RPBE predicts that AlCe3 in P63/mmc has a magnetic moment of 0.56 μ_B/atom.
Measurements on Co3Nb (C15, Fd-3m) find a saturation moment per atom of 0.128 μB. r²SCAN+rVV10 gives Co3Nb in P63mc a magnetic moment of 1.20 μ_B/atom.
revPBE predicts that WCeO4Cl in Pc has a magnetic moment of 0.14 μ_B/atom.
Measurements on Tb (P63/mmc) find a saturation moment per atom of 9.34 μB (low-temperature saturation magnetization). B3LYP gives hcp Tb in P63/mmc (remark: 4f moments left out) a magnetic moment of 0.58 μ_B/atom.
r²SCAN+rVV10 predicts that rutile-type MnF2 (remark: in its own antiferromagnetic order) has a magnetic moment of 0.00 μ_B/atom.
As measured, FeBr2 (P-3m1) has a saturation moment per atom of 1.416 μB (in a saturating field, 4.2 K, magnetization above the metamagnetic transition at 3.15 T). B3LYP predicts that FeBr2 in P-3m1 (remark: it relaxed far from the starting structure; in its own antiferromagnetic order) has a magnetic moment of 0.00 μ_B/atom.
DFT (LDA) gives La3Se4 in I-43d a magnetic moment of 0.00 μ_B/atom.
LAK predicts that perovskite KCuF3 in I4/mcm (remark: in its own antiferromagnetic order) has a magnetic moment of 0.00 μ_B/atom.
B3LYP predicts that FeLa4Sb2S10 in Pbcm (remark: in its own antiferromagnetic order) has a magnetic moment of 0.00 μ_B/atom.
revPBE gives CdI2-type TiCl2 in P-3m1 (remark: in its own antiferromagnetic order) a magnetic moment of 0.00 μ_B/atom.
Measurements on Rh2Gd (Fd-3m) find a saturation moment per atom of 2.343 μB (magnetisation in fields up to 50 kOe). RPBE predicts that cubic Laves phase Rh2Gd has a magnetic moment of 2.34 μ_B/atom.
BEEF-vdW predicts that B20 CoSi has a magnetic moment of 0.00 μ_B/atom.
rev-vdW-DF2 gives D03 GaFe3 in Fm-3m a magnetic moment of 1.50 μ_B/atom.
DFT (r2SCAN) gives olivine Co2SiO4 a magnetic moment of 0.21 μ_B/atom.
LAK predicts that K2NiF4-type RuSr2O4 has a magnetic moment of 0.29 μ_B/atom.
When Cr2HgSe4 (Fd-3m) is measured, the net moment is 0.857 μB/atom (give or take 0.1, at 2 K, by magnetometry, on a single crystal). revPBE+D3 predicts that spinel Cr2HgSe4 (remark: D3 may have made this false) has a magnetic moment of 0.86 μ_B/atom.
In the lab, EuSe (Fm-3m) shows a saturation moment per atom of 3.35 μB (NaCl type, 0 K, ferromagnetic state in applied field). hybrid DFT (HSE06) gives rock-salt EuSe in Fm-3m a magnetic moment of 3.50 μ_B/atom.
DFT (LDA) predicts that wolframite-type WMnO4 (remark: in its own antiferromagnetic order) has a magnetic moment of 0.00 μ_B/atom.
rev-vdW-DF2 predicts that IrO2 in P42/mnm has a magnetic moment of 0.00 μ_B/atom.
PBE+D3 predicts that B2 IrLu in Pm-3m has a magnetic moment of 0.00 μ_B/atom.
HSE06+D3 predicts that Cr23C6 in Fm-3m has a magnetic moment of 0.14 μ_B/atom.
LAK gives CrCl2 in Pnnm (remark: in its own antiferromagnetic order) a magnetic moment of 0.00 μ_B/atom.
vdW-DF-cx gives C14 Laves phase Fe2Nb in P63/mmc a magnetic moment of 0.14 μ_B/atom.
PBE0 gives C15 Cr2Nb in Fd-3m a magnetic moment of 0.00 μ_B/atom.